TaNbIr2 in P4/mmm, biaxially strained by -1.6% in the (001) plane / r2SCAN meta-GGA / mean atomic volume 15.6 Å3/atom
orthorhombic Ni4B3, biaxially strained by -1.6% in the (010) plane / PET-OMAD-S (machine-learned potential) / mean atomic volume 8.0 Å3/atom; vs observed: unstrained Ni4B3 (Pnma): volume = 8.36 Å³/atom (diffraction)
Te-I, uniaxial strain ∥ [11-20]: +1.6% / PBE+D3(BJ) / mean atomic volume 32.3 Å3/atom; vs observed: unstrained Te (P3221): volume = 33.77 Å³/atom (diffraction)
cubic Si3N4 / LAK / mean atomic volume 8.3 Å3/atom; vs observed: Si3N4 (P63/m): volume = 10.39 Å³/atom (150 K, diffraction)
La2WMoN6 in Pmm2 / SevenNet-0 (machine-learned potential) / mean atomic volume 14.5 Å3/atom
CdZn2S3 in P3m1, uniaxial strain ∥ [1-100]: -1.2% / Stillinger-Weber (force field) / mean atomic volume 21.2 Å3/atom
MnP-type ZrTe, uniaxial strain ∥ [100]: +0.5% / DFT (PBE) / mean atomic volume 24.6 Å3/atom; vs observed: unstrained ZrTe (Pnma): volume = 24.20 Å³/atom (293 K, diffraction)
MgZnGeSb2 in P-6m2, under 1 GPa pressure / WC / mean atomic volume 25.9 Å3/atom
NdMn2Si2 in I4/mmm, uniaxial strain ∥ [110]: +1.5% / DFT (PBEsol) / mean atomic volume 15.8 Å3/atom; vs observed: unstrained NdMn2Si2 (I4/mmm): volume = 16.73 Å³/atom (diffraction)
cubic diamond (C), biaxially strained by +1% in the (001) plane / DFT-LDA / mean atomic volume 5.7 Å3/atom; vs observed: unstrained C (Fd-3m): volume = 5.67 Å³/atom (303 K, diffraction)
NaCl-type SnAs / DFT-LDA / mean atomic volume 22.7 Å3/atom
TaTi3Si2Ge2 in Pmmm / BLYP / mean atomic volume 16.8 Å3/atom
Pb3HfNb2O9 in Cmmm / DFT-LDA / mean atomic volume 13.1 Å3/atom
NbMoTe4 in P-6m2, uniaxial strain ∥ [11-20]: -1.5% / rVV10 / mean atomic volume 27.1 Å3/atom
Fe2CoPd in P4/mmm, uniaxial strain ∥ [001]: -2.4% / DFT (PBEsol) / mean atomic volume 12.0 Å3/atom
CaAuAs in P63/mmc / DFT (PBE) / mean atomic volume 23.1 Å3/atom
TaTi3Si4 in Pmmm, under 1.5 GPa pressure / PET-MAD-S 1.6 (machine-learned potential) / mean atomic volume 14.6 Å3/atom
GeSnO3 in Amm2, under 2.5 GPa pressure / AM05 / mean atomic volume 13.5 Å3/atom
La2GaAlO6 in C2/m, biaxially strained by -0.5% in the (001) plane / DFT-LDA / mean atomic volume 10.9 Å3/atom
Ga2Al3BAs6 in P3m1 / GFN1-xTB (tight binding) / mean atomic volume 21.0 Å3/atom
In2BP2As in Imm2 / r2SCAN meta-GGA / mean atomic volume 21.1 Å3/atom
LiBF4 in Cmcm / PET-MAD-S 1.6 (machine-learned potential) (remark: doubtful: it relaxed to a cell whose proportions differ from the given one's by over 8%) / mean atomic volume 10.2 Å3/atom; vs observed: LiBF4 (P3121): volume = 12.67 Å³/atom (200 K, diffraction)
La2ScTa in Pmm2 / DFT-LDA / mean atomic volume 24.5 Å3/atom
FeSi-type RuGe / SevenNet-0 (machine-learned potential) / mean atomic volume 14.7 Å3/atom
Mg4Dy6PdNi12 in Im-3m / DFT (PBE) / mean atomic volume 16.6 Å3/atom
In2Sb2SeTe5 in Cm / PBE+D3(BJ) / mean atomic volume 30.1 Å3/atom
Mn6Ni16Ge7 in Fm-3m / DFT (PBE) / mean atomic volume 12.5 Å3/atom
SrCaV2O6 in P4/mmm / SevenNet-0 (machine-learned potential) / mean atomic volume 11.7 Å3/atom
TaFe2 in Fd-3m / MACE-MPA-0 (machine-learned potential) / mean atomic volume 13.2 Å3/atom
LiFe6Si4 in R-3m / DFT (PBE) / mean atomic volume 11.9 Å3/atom
Li4SrSe2I2 in P4/mmm, uniaxial strain ∥ [110]: -2% / DFT (PBEsol) / mean atomic volume 27.2 Å3/atom
CrI2 in P21 / PBE+D3(BJ) / mean atomic volume 31.4 Å3/atom; vs observed: CrI2 (Cmc21): volume = 33.43 Å³/atom (diffraction)